Formula & Symmetry & System & lab value & Functional & Computed electronic band gap [eV] \\
\hline
Ga1 O4 Os1 & P21/c, No. 14 & -1% biaxial strain in the (100) plane & - & r2SCAN & 0.00 \\
InSeO3F & P-1 & on the lattice of ScSeO3F & - & AM05 & 3.09 \\
Pt4 Sn1 Te10 & C2/m, No. 12 & at 3 GPa & - & HSE06+D3(BJ) & 0.00 \\
Co1 Nb7 & Pm-3, No. 200 & - & - & N12-SX & 0.00 \\
Sc3InO & Pm-3m & +1% uniaxial strain along [111] & - & HSE06 & 0.00 \\
Hg1 Mg3 Se5 Zn1 & R3m, No. 160 & - & - & vdW-DF-C09 & 0.83 \\
FeCo2Ni & I-4m2 & -0.8% biaxial strain in the (001) plane & - & PBEsol+DMFT & 0.00 \\
Br3 La1 & R-3, No. 148 & - & Br3 La1 (P63/m): optical gap = 5.4 eV (10 K, synchrotron luminescence excitation spectra) & HSE12 & 5.70 \\
S6 Se1 Sn7 & R-3, No. 148 & +1.5% biaxial strain in the (11-20) plane & - & HSE06 & 0.00 \\
C12H12N2Te2 & P-1, No. 2 & at 2 GPa & - & r2SCAN+D3(BJ) & 1.37 \\
O8 Pb2 Sn3 & C2/m, No. 12 & - & - & HSE06 & 3.42 \\
Ba1 P10 Si7 & P1, No. 1 & +1.6% biaxial strain in the (001) plane, other dimensions held & - & r2SCAN & 1.11 \\
L10 CoNi & - & started as P4/mmm & - & LAK & 0.00 \\
C4H6N2Te2Si & Pmmn, No. 59 & at 1 GPa & - & HSE06+D3 & 3.39 \\
MgTiRh4Zn2 & P4/mmm & +1.2% shear strain between [100] and [001] & - & LDA & 0.00 \\
In3 P2 Sb1 & I4/mmm, No. 139 & - & - & HISS & 0.00 \\